Simulation summary

tausonite (STO) was studied in PBE+U, where its shear modulus (Hill average) equals 111.6 GPa, its Young's modulus (Hill average) equals 273.6 GPa, its elastic constant C11 equals 314.7 GPa, its elastic constant C12 equals 91.57 GPa, its elastic constant C44 equals 111.7 GPa and its Poisson's ratio (Hill average) equals 0.225. In the lab, it shows a shear modulus of 115 GPa, a Young's modulus of 285 GPa, a C11 of 319 GPa (cubic perovskite, 298 K), a C12 of 100.64 GPa (cubic, single crystal, 298 K), a C44 of 123.6 GPa (single crystal, 293 K, ultrasonic) and a Poisson's ratio of 0.23.
Within PBE, ordered K0.25Na0.75H in Pm-3m is found to have a shear modulus (Hill average) of 15.65 GPa, a Young's modulus (Hill average) of 37.24 GPa, an energy of mixing from NaH and KH in the Fm-3m structure of 48.39 meV/atom, a Poisson's ratio (Hill average) of 0.190, a longitudinal speed of sound in a polycrystal of 5.388 km/s and a transverse speed of sound in a polycrystal of 3.333 km/s.
Within PBE, ordered Si0.75Ge0.25C in P-43m is found to have a shear modulus (Hill average) of 175.2 GPa, a Young's modulus (Hill average) of 407.8 GPa, an energy of mixing from SiC and GeC in the F-43m structure of 6.720 meV/atom, a Poisson's ratio (Hill average) of 0.164, a Vickers hardness (empirical estimate) of 26.45 GPa and a longitudinal speed of sound in a polycrystal of 10.57 km/s.
Within rVV10, ScSn2SbTe5 in P3m1 (remark: doubtful) is found to have a shear modulus (Hill average) of 21.76 GPa, a Young's modulus (Hill average) of 54.96 GPa, an elastic constant C11 of 69.39 GPa, an elastic constant C12 of 21.55 GPa, an elastic constant C13 of 26.86 GPa and an elastic constant C33 of 58.82 GPa.
Th2Al5Pt in Amm2 was studied in MACE-MPA-0 (machine-learned potential), where its shear modulus (Hill average) equals 35.48 GPa, its Young's modulus (Hill average) equals 94.68 GPa, its highest zone-centre vibration of the computed cell equals 306.7 cm⁻¹, its Poisson's ratio (Hill average) equals 0.334, its longitudinal speed of sound in a polycrystal equals 4.251 km/s and its transverse speed of sound in a polycrystal equals 2.121 km/s.
In4GaAlAsP5 in Cm was studied in PET-OMAD-S (machine-learned potential), where its shear modulus (Hill average) equals 32.80 GPa, its Young's modulus (Hill average) equals 84.71 GPa, its highest zone-centre vibration of the computed cell equals 386.3 cm⁻¹, its energy of mixing from In4GaAlAs6 and In4GaAlP6 in the Cm structure equals 6.056 meV/atom, its Poisson's ratio (Hill average) equals 0.291 and its Vickers hardness (empirical estimate) equals 4.953 GPa.
Within PET-MAD-S 1.6 (machine-learned potential), Nb6AlAu in Pm-3 is found to have a shear modulus (Hill average) of 48.94 GPa, a Young's modulus (Hill average) of 132.0 GPa and a highest zone-centre vibration of the computed cell of 275.4 cm⁻¹.
MgZn5O6 in C2 was studied in MACE-MPA-0 (machine-learned potential), where its shear modulus (Hill average) equals 42.41 GPa and its Young's modulus (Hill average) equals 114.5 GPa.
ordered Ge0.25Si0.75 in C2/m was studied in r2SCAN, where its shear modulus (Hill average) equals 65.98 GPa, its Young's modulus (Hill average) equals 159.4 GPa, its Poisson's ratio (Hill average) equals 0.208, its Vickers hardness (empirical estimate) equals 9.963 GPa, its longitudinal speed of sound in a polycrystal equals 7.546 km/s and its transverse speed of sound in a polycrystal equals 4.583 km/s.
Within MACE-MPA-0 (machine-learned potential), SiGeN2O in P21 is found to have a shear modulus (Hill average) of 69.01 GPa, a Young's modulus (Hill average) of 165.6 GPa, an energy of mixing from Si2N2O and Ge2N2O in the Cmc21 structure of 0.818 meV/atom, a Poisson's ratio (Hill average) of 0.199, a longitudinal speed of sound in a polycrystal of 7.113 km/s and a transverse speed of sound in a polycrystal of 4.359 km/s.
HfTa2C3 in P-3m1 was studied in MACE-MPA-0 (machine-learned potential), where its shear modulus (Hill average) equals 227.4 GPa, its Young's modulus (Hill average) equals 561.6 GPa, its elastic constant C11 equals 640.6 GPa, its elastic constant C12 equals 193.3 GPa, its elastic constant C13 equals 217.8 GPa and its elastic constant C33 equals 638.0 GPa.
Within PET-MAD-S 1.6 (machine-learned potential), Ga6Sb4AsP in Cm is found to have a shear modulus (Hill average) of 34.83 GPa, a Young's modulus (Hill average) of 86.25 GPa, a highest zone-centre vibration of the computed cell of 332.5 cm⁻¹, an energy of mixing from Ga3Sb2As and Ga3Sb2P in the Imm2 structure of 0.671 meV/atom, a Poisson's ratio (Hill average) of 0.238 and a Vickers hardness (empirical estimate) of 5.260 GPa.
Within PET-OMat-S (machine-learned potential), ordered GaSb0.25As0.75 in P-43m is found to have a shear modulus (Hill average) of 35.08 GPa, a Young's modulus (Hill average) of 86.54 GPa, an energy of mixing from GaSb and GaAs in the F-43m structure of 22.48 meV/atom, a Poisson's ratio (Hill average) of 0.234, a Vickers hardness (empirical estimate) of 5.296 GPa and a longitudinal speed of sound in a polycrystal of 4.439 km/s.
Within PBE, silicon is found to have a shear modulus (Hill average) of 62.67 GPa, a Young's modulus (Hill average) of 152.2 GPa, an elastic constant C11 of 153.1 GPa, an elastic constant C12 of 56.78 GPa, an elastic constant C44 of 74.73 GPa and a Poisson's ratio (Hill average) of 0.215. When it is measured, the shear modulus is 64.1 GPa, the Young's modulus is 163 GPa (single crystal, listed for {111} crack plane), the C11 is 167.4 GPa (single crystal, 298 K), the C12 is 63.9 GPa (diamond, single crystal, pure), the C44 is 79.51 GPa (diamond, single crystal) and the Poisson's ratio is 0.28 (diamond cubic, 300 K, (100) orientation).
Within PET-MAD-S 1.6+D3(BJ) (machine-learned potential), In3Al2GaN6 in Cm is found to have a shear modulus (Hill average) of 82.30 GPa, a Young's modulus (Hill average) of 212.9 GPa, a highest zone-centre vibration of the computed cell of 781.9 cm⁻¹ and an energy of mixing from InGaN2 and InAlN2 in the Cm structure of -3.425 meV/atom.
Within PET-OMat-S (machine-learned potential), LaPrZn6Si4 in P6/mmm is found to have a shear modulus (Hill average) of 29.07 GPa, a Young's modulus (Hill average) of 77.45 GPa, an elastic constant C11 of 115.5 GPa, an elastic constant C12 of 54.32 GPa, an elastic constant C13 of 53.41 GPa and an elastic constant C33 of 141.2 GPa.
MgZnGe2O6 in C2/c was studied in MACE-MPA-0 (machine-learned potential), where its shear modulus (Hill average) equals 40.08 GPa, its Young's modulus (Hill average) equals 100.4 GPa, its highest zone-centre vibration of the computed cell equals 794.7 cm⁻¹, its energy of mixing from MgGeO3 and ZnGeO3 in the C2/c structure equals -3.047 meV/atom, its Poisson's ratio (Hill average) equals 0.252 and its longitudinal speed of sound in a polycrystal equals 5.154 km/s.
GaAl7As4Sb4 in Cm was studied in PET-OMAD-S (machine-learned potential), where its shear modulus (Hill average) equals 30.70 GPa, its Young's modulus (Hill average) equals 78.00 GPa, its Poisson's ratio (Hill average) equals 0.270 and its Vickers hardness (empirical estimate) equals 4.636 GPa.
Within SevenNet-l3i5 (machine-learned potential), GaAl2InO6 in R3 is found to have a shear modulus (Hill average) of 91.90 GPa, a Young's modulus (Hill average) of 238.5 GPa, an elastic constant C11 of 356.1 GPa, an elastic constant C12 of 162.0 GPa, an elastic constant C13 of 106.8 GPa and an elastic constant C33 of 315.2 GPa.
Within PET-OMat-S (machine-learned potential), Gd2ThFe9 in R3m is found to have a shear modulus (Hill average) of 35.63 GPa, a Young's modulus (Hill average) of 94.82 GPa, a highest zone-centre vibration of the computed cell of 257.0 cm⁻¹, an energy of mixing from ThFe3 and GdFe3 in the R-3m structure of -15.00 meV/atom, a Poisson's ratio (Hill average) of 0.331 and a longitudinal speed of sound in a polycrystal of 3.866 km/s.
Within PBE, ordered InP0.8As0.2 in Imm2 is found to have a shear modulus (Hill average) of 30.14 GPa, a Young's modulus (Hill average) of 77.23 GPa, a Poisson's ratio (Hill average) of 0.281, a Vickers hardness (empirical estimate) of 4.551 GPa and a longitudinal speed of sound in a polycrystal of 4.554 km/s.
alpha-tin in Fd-3m was studied in GFN1-xTB (tight binding), where its shear modulus (Hill average) equals 17.68 GPa, its Young's modulus (Hill average) equals 48.21 GPa, its elastic constant C11 equals 74.54 GPa, its elastic constant C12 equals 50.99 GPa, its elastic constant C44 equals 23.22 GPa and its Poisson's ratio (Hill average) equals 0.363. Measurements on it find a C11 of 69 GPa (cubic, single crystal), a C12 of 29 GPa (diamond) and a C44 of 36.2 GPa (gray tin). Measurements on Sn (I41/amd) find a Young's modulus of 50 GPa (293 K, annealed). Measurements on Sn (β (tetragonal), I41/amd) find a shear modulus of 20.6 GPa. Measurements on Sn (β (white), I41/amd) find a Poisson's ratio of 0.332.
Within MACE-MPA-0+D3(BJ) (machine-learned potential), Ti4Co4Sb3As in P-43m is found to have a shear modulus (Hill average) of 83.22 GPa, a Young's modulus (Hill average) of 218.1 GPa, a highest zone-centre vibration of the computed cell of 295.9 cm⁻¹, an energy of mixing from TiCoSb and TiCoAs in the F-43m structure of 6.181 meV/atom, a Poisson's ratio (Hill average) of 0.310 and a longitudinal speed of sound in a polycrystal of 6.348 km/s.
Cd6SeS2Te3 in P31m was studied in PBEsol, where its shear modulus (Hill average) equals 14.16 GPa, its Young's modulus (Hill average) equals 38.61 GPa, its highest zone-centre vibration of the computed cell equals 262.5 cm⁻¹, its energy of mixing from Cd2STe and Cd2SeTe in the P3m1 structure equals -1.098 meV/atom, its Poisson's ratio (Hill average) equals 0.364 and its longitudinal speed of sound in a polycrystal equals 3.446 km/s.
MgZn4S4Se in R3m was studied in PET-MAD-S 1.6 (machine-learned potential), where its shear modulus (Hill average) equals 29.98 GPa, its Young's modulus (Hill average) equals 78.43 GPa, its elastic constant C11 equals 116.2 GPa, its elastic constant C12 equals 47.43 GPa, its elastic constant C13 equals 39.94 GPa and its elastic constant C33 equals 126.6 GPa.
Within PET-OMat-S (machine-learned potential), magnesium germanium nitride in P3m1 is found to have a shear modulus (Hill average) of 71.26 GPa, a Young's modulus (Hill average) of 179.7 GPa, an elastic constant C11 of 229.4 GPa, an elastic constant C12 of 89.48 GPa, an elastic constant C13 of 51.42 GPa and an elastic constant C33 of 285.4 GPa.
Within SevenNet-0 (machine-learned potential), Li3Ga2AlS6 in C2/m is found to have a shear modulus (Hill average) of 29.11 GPa, a Young's modulus (Hill average) of 73.54 GPa, a highest zone-centre vibration of the computed cell of 379.9 cm⁻¹, a Poisson's ratio (Hill average) of 0.263, a longitudinal speed of sound in a polycrystal of 5.347 km/s and a transverse speed of sound in a polycrystal of 3.032 km/s.
Within PET-MAD-S 1.6 (machine-learned potential), PtPdSi2 in Pmn21 is found to have a shear modulus (Hill average) of 73.23 GPa, a Young's modulus (Hill average) of 190.9 GPa, a Poisson's ratio (Hill average) of 0.304, a longitudinal speed of sound in a polycrystal of 5.105 km/s, a transverse speed of sound in a polycrystal of 2.711 km/s and an elastic Debye temperature of 366.5 K.
Within PET-OMAD-S (machine-learned potential), Ti4W2NbMoSi8 in Amm2 is found to have a shear modulus (Hill average) of 70.60 GPa, a Young's modulus (Hill average) of 186.2 GPa, a highest zone-centre vibration of the computed cell of 432.4 cm⁻¹, an energy of mixing from Ti2WMoSi4 and Ti2WNbSi4 in the Pmm2 structure of 0.832 meV/atom, a Poisson's ratio (Hill average) of 0.319 and a longitudinal speed of sound in a polycrystal of 6.183 km/s.
MgCd3Hg2Zn2Te8 in C2 was studied in PET-OMat-S+D3(BJ) (machine-learned potential), where its shear modulus (Hill average) equals 14.32 GPa, its Young's modulus (Hill average) equals 38.47 GPa, its highest zone-centre vibration of the computed cell equals 263.7 cm⁻¹, its energy of mixing from Cd2HgZnTe4 and Mg2HgZnTe4 in the I-4 structure equals -0.153 meV/atom, its Poisson's ratio (Hill average) equals 0.343 and its longitudinal speed of sound in a polycrystal equals 3.146 km/s.
Within MACE-MPA-0 (machine-learned potential), ordered Si0.5Ge0.5C in P4/mmm is found to have a shear modulus (Hill average) of 136.6 GPa, a Young's modulus (Hill average) of 329.3 GPa and an energy of mixing from GeC and SiC in the Fm-3m structure of 47.37 meV/atom.
Within PBE, zinc-blende aluminium phosphide is found to have a shear modulus (Hill average) of 46.81 GPa, a Young's modulus (Hill average) of 118.2 GPa, an elastic constant C11 of 125.5 GPa, an elastic constant C12 of 61.37 GPa, an elastic constant C44 of 60.34 GPa and a highest zone-centre vibration of the computed cell of 427.6 cm⁻¹.